Computed values

formula, symmetry, case, theory, remark, result, experiment
Zr2ScCo3, Immm, on the lattice of Zr2ScRh3, r²SCAN, -, mean distance to the nearest neighbour 2.709 Å; mean distance from the Co site to its first shell of neighbours 2.924 Å, -
V2WC2, Cmc2_1, -, DFT-LDA, -, density of states within about 0.2 eV of the Fermi level 0.553 states/eV per atom, -
Au2InBi2, P6_3/mmc, at 2 GPa, GGA-PBEsol, -, volume 25 Å³/atom, -
BaCa2Zn11, Immm, -, GGA-PBEsol, -, density of states within about 0.4 eV of the Fermi level 0.357 states/eV per atom, -
RbMgAgTe2, I-4m2, -, PBEsol+D3(BJ), -, volume 29 Å³/atom, -
CoNiAgSb4, C2/m, -, AM05, -, density of states within about 0.4 eV of the Fermi level 0.558 states/eV per atom, -
Tl2MgCl2I2, I4/mmm, at 1.5 GPa, AM05, -, calculated band gap 3.0 eV, -
Si3GeSn2, P3m1, -1% biaxial strain in the (0001) plane, r²SCAN, -, "density of states within about 0.4 eV of the Fermi level 0.153 states/eV per atom; energy relative to the unstrained cell 2.464 meV/atom; mean in-plane stress, positive in tension -1.566 GPa", -
InGaB4As6, Cm, -1% uniaxial strain along [001], PBE0, -, calculated smallest direct gap 1.782 eV, -
WS2, P-6m2, -0.75% biaxial strain in the (0001) plane, HSE06+D3, -, strain normal to the (0001) plane 0.215 %, -
Li2MnGeSe4, I-42m, -, PET-OMat-S (machine-learned potential), -, shear modulus (Hill average) 15.25 GPa; Young's modulus (Hill average) 40.01 GPa; elastic constant C11 52.12 GPa; elastic constant C12 33.79 GPa; elastic constant C13 25.89 GPa; elastic constant C33 46.35 GPa, -
ZrRuCoMg, F-43m, on the lattice of ZrRuCoAl, GGA-PBEsol, -, density of states within about 0.2 eV of the Fermi level 0.739 states/eV per atom; mean Fermi velocity 3.791 10⁵ m/s; largest spin moment on one atom 0.000 μB, -
Ag4Au5Zn, P2/m, +1% uniaxial strain along [100], PET-MAD-S 1.6 (machine-learned potential), -, "energy relative to the unstrained cell 0.285 meV/atom; uniaxial stress, positive in tension 0.519 GPa", -
C5H5FIN, P21/m, -, DFT-LDA, doubtful: it includes the strain energy of another functional's geometry, formation energy -0.3 eV/atom, -
Co3Ni5Sn4, P3m1, -, DFT-LDA, -, density of states within about 0.4 eV of the Fermi level 1.000 states/eV per atom; spin polarisation near the Fermi level -18.78 %; largest spin moment on one atom 0.580 μB, -
C29H23OP, Cc, at 2 GPa, HSE06+D3(BJ), -, calculated smallest direct gap 4.388 eV, -
LiCuGeSe3, P1, -, PET-OMat-S (machine-learned potential), -, volume 23 Å³/atom, -
Mn2Fe3Co2, Cm, -, GGA-PBEsol, -, calculated band gap 0.0 eV, -
NiRuF6, P312, -, PET-OMat-S (machine-learned potential), -, bulk modulus 62 GPa, -
MnN, I4/mmm, "+2% biaxial strain in the (001) plane, other dimensions held", PBEsol+DMFT, -, largest lasting moment of a d shell in the paramagnet 3.582 μB; largest instantaneous moment of a d shell 3.780 μB, -
SrWO4, I4_1/amd, -, GGA-PBEsol, -, volume 17 Å³/atom, -
CsSnPBr6, P312, -, r²SCAN, doubtful, hole mass (harmonic mean over directions) 5.022 m_e, -
B6PAs3Sb2, P3m1, -, GGA-PBEsol, -, elastic Debye temperature 607.6 K, -
TiW2TaC4, P2/m, -, HSE, doubtful: it includes the strain energy of another functional's geometry, formation energy -0.4 eV/atom, -
Cs2HgSe2, C2/m, on the lattice of Cs2HgPo2, AM05, "doubtful: a control may not isolate what it is meant to, or may not be quite as described", hole mass (harmonic mean over directions) 1.956 m_e, -
BaPt3Cu2, P6/mmm, -, r²SCAN, -, lattice constant a 5.517 Å; lattice constant c 4.105 Å; density 13.04 g/cm³; mean distance to the nearest neighbour 2.696 Å, -
CaRhO6Br, P312, on the lattice of SrRhO6Br, MACE-MPA-0+D3(BJ) (machine-learned potential), -, bulk modulus 43 GPa, -
USb2, P4/nmm, +1% uniaxial strain along [100], GGA-PBEsol, -, volume 26 Å³/atom, unstrained USb2 (P4/nmm): volume = 26.59 Å³/atom (diffraction)
MnCo3Ni2, Amm2, -, PET-OMat-S (machine-learned potential), -, shear modulus (Hill average) 107.5 GPa; Young's modulus (Hill average) 267.8 GPa; Poisson's ratio (Hill average) 0.245; longitudinal speed of sound in a polycrystal 5.965 km/s; transverse speed of sound in a polycrystal 3.466 km/s; elastic Debye temperature 518.1 K, -
HfTi2SiC4, P3m1, -, GGA-PBEsol, -, volume 13 Å³/atom, -
perovskite ZnGeO3, Pnma, -, GGA-PBEsol, -, volume 9 Å³/atom, -
HfV2SSe5, P3m1, -, r2SCAN+D3(BJ)+SOC, -, "density of states within about 0.2 eV of the Fermi level 0.437 states/eV per atom; largest spin moment on one atom 1.417 μB; largest orbital moment on one atom, in size 0.028 μB", -